Benchmark for C9H11AlO2S (P-1)

Volume. Calculations give 10.31 Å³/atom with r²SCAN+rVV10. In the lab it is 11.04 Å³/atom (163 K, diffraction).